Formula, Space group, Case, Method, Remark, Computed bandgap [eV], experiment
rhombohedral GeTe, -, -, PBE0, -, 1.19, optical gap = 0.5 eV
SnO, -, sheet, PW91, -, 3.05, -
GeSiO4, Pnc2, -, HSE06@PBE, -, 5.32, -
tetragonal GeS2, I-42d, -, GW (G0W0 from PBE), -, 3.49, GeS2 (phase not stated): band gap = 3.4 eV
BiVS4, P-6m2, +1.6% uniaxial strain along [11-20], LDA, -, 0.00, -
beta-Si3N4, P63/m, "+2.25% biaxial strain in the (11-20) plane, other dimensions held", PBE+D3(BJ), -, 3.77, unstrained Si3N4 (amorphous): band gap = 5.0 eV (298 K)
MgZn3O4, P3m1, -, HSE06@PBE, -, 2.99, "MgZn3O4 (alloy, P63mc): band gap = 3.83 eV (film, optical absorption)"
InAlPAs, P3m1, -, GW (G0W0 from PBE), -, 1.96, -
In6P2NAs3, P31m, -, r2SCAN, -, 0.00, -
cubic KNbO3, -, +1% biaxial strain in the (001) plane, PBE, -, 1.52, -
dhcp Al, -, +1% biaxial strain in the (0001) plane, PW91, -, 0.00, "unstrained Al (Fm-3m): band gap = 0 eV (a metal, no gap)"
Na4MgAu, I422, -, WC, -, 0.00, -
TiO2, P42/mnm, on the lattice of SnO2, GLLB-SC, -, 3.23, unstrained TiO2 (phase not stated): band gap = 3.0 eV (bulk)
InAlN2, Pna21, -, r2SCAN, -, 2.07, "Al0.5In0.5N (alloy, wurtzite, P63mc): optical gap = 2.56 eV (film, sputtered on sapphire, degenerate n-type 10^20-10^21 cm-3, Burstein-Moss shifted)"
PbCdSeTe, R3m, -, PBEsol, doubtful: the gap is so narrow that the bands may be crossed or inverted, 0.09, -
LiSbS2, R-3m, -, LAK, -, 1.47, -
Na2PtC2, P-3m1, -, HSE06@PBE, -, 0.98, -
GeSi2O6, C2, +3% uniaxial strain along [100], LDA, -, 4.32, -
W2MoO9, P-3m1, "+2.4% biaxial strain in the (11-20) plane, other dimensions held", HSE06@PBE, -, 1.97, -
CdZnSnO4, Imma, -4.5% uniaxial strain along [100], HSE06@PBE, -, 2.09, -
CoIrCl6, -, sheet, PBE, -, 1.00, -
As2Te3, C2/m, -, revPBE+D3(BJ), doubtful: the gap is so narrow that the bands may be crossed or inverted, 0.05, "band gap = 1.0 eV (monoclinic, 0 K)"
InGaSeTe, P-3m1, -, B3LYP, "doubtful: the step to a band edge, which was taken from another method's bands, may not hold here", 0.00, -
MoTe2, -, sheet, r2SCAN, -, 1.13, -
InBP2, P-3m1, -, PBEsol, -, 0.00, -
AlN, -, -, HSE03, -, 5.29, "band gap = 6.2 eV (2H, direct)"
SnGeO2, P4/nmm, -, HSE06@PBE, -, 0.96, -
Ti2TaVO8, Pmm2, -, PBE, -, 0.00, -
KBiTi2O6, Fm-3m, at 4 GPa, HSE06+D3(BJ)-ATM, -, 2.94, "K0.5Bi0.5TiO3 (alloy, P4mm) at ambient pressure: optical gap = 3.01 eV (ceramic, direct-gap Tauc plot, UV-visible Tauc plot)"
NaCl, -, on the lattice of AgCl, SCAN, -, 6.14, unstrained NaCl (Fm-3m): band gap = 8.97 eV
Pb2ZrTiO6, R3m, -1% biaxial strain in the (0001) plane, HSE03, -, 3.80, -
Sc2AlN3, R3, -, HSE03, -, 2.72, -